Calculated properties

Cu3CsO2 in P-3m1, No. 164, (0001) slab | r²SCAN+U (remark: may be polar) | surface energy σ: 0.73 J m-2
LaNi2B2 in C2/c | r2SCAN meta-GGA | net magnetization: 0.00 Bohr magnetons per atom
Sc2ZnO4 spinel | HSE06 hybrid DFT | calculated Eg (direct): 4.90 eV
lutetium tantalate (LuTaO4) in P2/c, No. 13, (010) slab | r2SCAN meta-GGA | surface energy σ: 0.80 J m-2
Zr2SeS2 in C2/m | DFT (PBEsol) | shear modulus μ: 48 GPa | Young's modulus (Y): 120 GPa
ordered Mg0.5Cd0.5S in P-4m2, No. 115, (113) slab | r2SCAN meta-GGA | surface energy σ: 0.73 J m-2
BiK3O3 in P2_13, No. 198 | r²SCAN+rVV10 | mean atomic volume: 20.2 Å3/atom
MoGa2O6 in P4_2/mnm, No. 136 | r²SCAN+rVV10 | compression modulus: 226 GPa
titanium dioxide(B) in C2/m, No. 12, (001) slab | r2SCAN meta-GGA | ionisation energy: 7.21 eV; vs measured: TiO2 (P42/mnm): ionisation energy 7.36 eV (single crystal, (001) face, photoelectron spectroscopy)
ordered GeSe0.5S0.5 in Pmc2_1, No. 26 | r²SCAN+D4 | phononic thermal conductivity κph parallel to the crystallographic a axis at 300 K from the BTE at the r2SCAN level: 9.67 W m-1 K-1 | phonon thermal conductivity along b at 300 K from r²SCAN Boltzmann transport calculations: 3.47 W m-1 K-1 | c-axis lattice thermal conductivity at 300 K from the Boltzmann transport equation with r2SCAN: 1.62 W m-1 K-1 | proportion of heat-carrying phonon scattering due to four-phonon interactions in an r2SCAN BTE calculation at 300 K: 11.0 % | r2SCAN BTE mean free path Λ50 at 50% thermal conductivity accumulation at 300 K: 29.5 nm | direction-averaged phonon thermal conductivity of the isotopically pure crystal at 300 K from the Boltzmann transport equation with r2SCAN: 5.15 W m-1 K-1
Heusler SnTiCo2 in Fm-3m, No. 225 | r2SCAN meta-GGA | formation energy per atom: -0.37 eV per atom; vs measured: formation enthalpy -154 kJ/mol (powder, 298 K, high-temperature direct synthesis calorimetry)
V2In2O7 in C2/m, No. 12, double counting: fixed, kelvin: 600 | r²SCAN+DMFT at 600 K with a fixed double counting, paramagnetic | energy gap from paramagnetic DMFT: 0.0 eV